Computed values

cubic BAs [F-43m], +1% biaxial strain in the (110) plane by WC -> computed smallest direct gap 3.056 eV [expt.: unstrained BAs (zinc blende, F-43m): smallest direct gap = 4.12 eV (300 K, spectroscopic ellipsometry)]